Q: What does r2SCAN meta-GGA give for HgInO<sub>2</sub> in R-3m?
A: The electronic DOS in a window of about ±0.2 eV centered on the Fermi energy is 0.353 states/eV per atom and the average v<sub>F</sub> is 3.566 10⁵ m/s.

Q: What does DFT-LDA give for BaSrNb2O6 in P4/mmm (at 5 GPa)?
A: The electronic DOS in a window of about ±0.2 eV centered on the Fermi energy is 0.245 states/eV per atom.

Task: estimate the PBE+D3(BJ) result for ScB<sub>3</sub>N<sub>4</sub> in Imm2 (on the lattice of AlB3N4).
Answer: electronic DOS in a window of about ±0.2 eV centered on the Fermi energy 0.210 states/eV per atom

Task: estimate the DFT-LDA result for Lu<sub>4</sub>IrAuAg<sub>2</sub> in R-3m (-1.2% uniaxial strain along [0001]).
Answer: electronic DOS in a window of about ±0.2 eV centered on the Fermi energy 0.566 states/eV per atom

Q: What does DFT (PBE) give for InAlPSb in R3m (+4.5% biaxial strain in the (0001) plane, other dimensions held)?
A: The electronic DOS in a window of about ±0.2 eV centered on the Fermi energy is 0.066 states/eV per atom, the strain energy E<sub>s</sub> is 36.47 meV/atom and the average in-plane stress (tensile positive) is 4.401 GPa.

Q: What does DFT-LDA give for ZnO in P4/nmm (remark: doubtful)?
A: The electronic DOS in a window of about ±0.2 eV centered on the Fermi energy is 0.056 states/eV per atom.

Task: estimate the DFT (PBEsol) result for PtNi<sub>3</sub>Al<sub>4</sub> in R3 (remark: doubtful).
Answer: electronic DOS in a window of about ±0.2 eV centered on the Fermi energy 0.257 states/eV per atom

Q: What does DFT (PBEsol) give for Fe<sub>7</sub>Co in Pmmm (remark: doubtful)?
A: The electronic DOS in a window of about ±0.2 eV centered on the Fermi energy is 1.260 states/eV per atom, the spin polarisation in the vicinity of the Fermi level is -1.13 % and the largest local spin magnetic moment μ<sub>spin</sub> is 1.880 Bohr magnetons.

Q: What does DFT (PBEsol) give for Ti<sub>2</sub>Fe<sub>4</sub>PbC in R-3m?
A: The electronic DOS in a window of about ±0.2 eV centered on the Fermi energy is 0.934 states/eV per atom, the spin polarisation in the vicinity of the Fermi level is -36.99 % and the largest local spin magnetic moment μ<sub>spin</sub> is 0.929 Bohr magnetons.

In experiments on Mn2AlB2 (Cmmm), the ordered moment is 0.71 μB (for Mn, at 1.6 K, by neutron diffraction).
Q: What does DFT (PBE) give for Mn<sub>2</sub>AlB<sub>2</sub> MAB phase in Cmmm?
A: The electronic DOS in a window of about ±0.2 eV centered on the Fermi energy is 0.504 states/eV per atom, the spin polarisation in the vicinity of the Fermi level is 32.36 % and the largest local spin magnetic moment μ<sub>spin</sub> is 0.404 Bohr magnetons.

Task: estimate the DFT-LDA result for Cd3Y2In3 in P-6m2.
Answer: electronic DOS in a window of about ±0.2 eV centered on the Fermi energy 0.563 states/eV per atom

Task: estimate the rev-vdW-DF2 result for NbW<sub>2</sub>Mo<sub>3</sub> in C2/m (-0.8% biaxial strain in the (010) plane).
Answer: electronic DOS in a window of about ±0.2 eV centered on the Fermi energy 0.469 states/eV per atom

Task: estimate the LAK result for NbBiCl in R3m (remark: doubtful).
Answer: electronic DOS in a window of about ±0.2 eV centered on the Fermi energy 0.460 states/eV per atom

Q: What does PBE+D3+U give for TmAu in Pm-3m (on the lattice of TmHg) (remark: doubtful: the average over energy may be far from the value at the Fermi level itself, and can even change the other way)?
A: The electronic DOS in a window of about ±0.2 eV centered on the Fermi energy is 4.121 states/eV per atom, the average v<sub>F</sub> is 1.242 10⁵ m/s and the spin polarisation in the vicinity of the Fermi level is -84.53 %.

Task: estimate the DFT (PBEsol) result for La<sub>3</sub>Sc<sub>2</sub>As<sub>5</sub> in C2/m (at 6 GPa).
Answer: electronic DOS in a window of about ±0.2 eV centered on the Fermi energy 0.163 states/eV per atom

Q: What does DFT (PBEsol) give for Pt<sub>2</sub>NiCu<sub>3</sub> in Cm (remark: doubtful: the average over energy may be far from the value at the Fermi level itself, and can even change the other way)?
A: The electronic DOS in a window of about ±0.2 eV centered on the Fermi energy is 0.776 states/eV per atom.

Task: estimate the WC result for LaVO<sub>3</sub> in Pm-3m (remark: not the ground state).
Answer: electronic DOS in a window of about ±0.2 eV centered on the Fermi energy 0.556 states/eV per atom and spin polarisation in the vicinity of the Fermi level 22.61 %

Q: What does r2SCAN meta-GGA give for Ta3V3C2N in P3?
A: The electronic DOS in a window of about ±0.2 eV centered on the Fermi energy is 0.410 states/eV per atom.

Q: What does WC give for W2IrPt in Pmm2?
A: The electronic DOS in a window of about ±0.2 eV centered on the Fermi energy is 0.486 states/eV per atom and the average v<sub>F</sub> is 5.414 10⁵ m/s.

Task: estimate the PBE+D3(BJ) result for HfTaSe<sub>4</sub> in P2/m (+2.4% biaxial strain in the (100) plane).
Answer: electronic DOS in a window of about ±0.2 eV centered on the Fermi energy 0.379 states/eV per atom, strain energy E<sub>s</sub> 11.99 meV/atom and average in-plane stress (tensile positive) 3.399 GPa

Q: What does DFT (PBEsol) give for In<sub>2</sub>NAs in R3m (-1% biaxial strain in the (0001) plane)?
A: The electronic DOS in a window of about ±0.2 eV centered on the Fermi energy is 0.203 states/eV per atom and the average v<sub>F</sub> is 3.682 10⁵ m/s.

Q: What does WC give for TiNbC<sub>2</sub> in P-6m2?
A: The electronic DOS in a window of about ±0.2 eV centered on the Fermi energy is 0.677 states/eV per atom and the average v<sub>F</sub> is 2.799 10⁵ m/s.

Task: estimate the DFT-LDA result for CaGaN in P4/nmm (+1.6% biaxial strain in the (001) plane, other dimensions held).
Answer: electronic DOS in a window of about ±0.2 eV centered on the Fermi energy 0.142 states/eV per atom, strain energy E<sub>s</sub> 4.709 meV/atom and average in-plane stress (tensile positive) 3.005 GPa

Task: estimate the DFT (PBEsol) result for Ag<sub>3</sub>Sb<sub>3</sub>Bi<sub>2</sub> in Pm (at 1.5 GPa).
Answer: electronic DOS in a window of about ±0.2 eV centered on the Fermi energy 0.408 states/eV per atom

Q: What does DFT (PBE) give for Ir<sub>2</sub>PtNiSi<sub>4</sub> in Pm (+2.4% uniaxial strain along [100])?
A: The electronic DOS in a window of about ±0.2 eV centered on the Fermi energy is 0.284 states/eV per atom, the strain energy E<sub>s</sub> is 6.634 meV/atom and the uniaxial tensile stress (negative in compression) is 5.768 GPa.

Task: estimate the r2SCAN meta-GGA result for BiSbS3 in Immm (at 2 GPa) (remark: doubtful).
Answer: electronic DOS in a window of about ±0.2 eV centered on the Fermi energy 0.299 states/eV per atom

Q: What does r2SCAN+rVV10 give for Ta5Nb in P2/m (+1.5% biaxial strain in the (001) plane, other dimensions held)?
A: The electronic DOS in a window of about ±0.2 eV centered on the Fermi energy is 1.278 states/eV per atom.

Q: What does DFT (PBEsol) give for Fe<sub>2</sub>CoMn in P4/mmm (remark: doubtful)?
A: The electronic DOS in a window of about ±0.2 eV centered on the Fermi energy is 1.348 states/eV per atom, the average v<sub>F</sub> is 3.023 10⁵ m/s, the spin polarisation in the vicinity of the Fermi level is -3.15 % and the largest local spin magnetic moment μ<sub>spin</sub> is 1.519 Bohr magnetons.

Task: estimate the DFT (PBEsol) result for B2 RuAl in Pm-3m (-4.5% uniaxial strain along [001], other dimensions held).
Answer: electronic DOS in a window of about ±0.2 eV centered on the Fermi energy 0.707 states/eV per atom, average v<sub>F</sub> 6.057 10⁵ m/s, strain energy E<sub>s</sub> 32.27 meV/atom and uniaxial tensile stress (negative in compression) -18.24 GPa

Q: What does DFT (PBE) give for RbBiO<sub>3</sub> in Pm-3m (-1.6% uniaxial strain along [110])?
A: The electronic DOS in a window of about ±0.2 eV centered on the Fermi energy is 0.539 states/eV per atom, the strain energy E<sub>s</sub> is 1.835 meV/atom and the uniaxial tensile stress (negative in compression) is -2.245 GPa.

Q: What does AM05 give for L10 MnGa in P4/mmm (at 3 GPa)?
A: The electronic DOS in a window of about ±0.2 eV centered on the Fermi energy is 0.492 states/eV per atom, the average v<sub>F</sub> is 5.006 10⁵ m/s, the spin polarisation in the vicinity of the Fermi level is -29.38 % and the largest local spin magnetic moment μ<sub>spin</sub> is 2.483 Bohr magnetons.

Task: estimate the DFT (PBE) result for omega-phase Ti (at 8 GPa) (remark: doubtful: the average over energy may be far from the value at the Fermi level itself, and can even change the other way).
Answer: electronic DOS in a window of about ±0.2 eV centered on the Fermi energy 0.941 states/eV per atom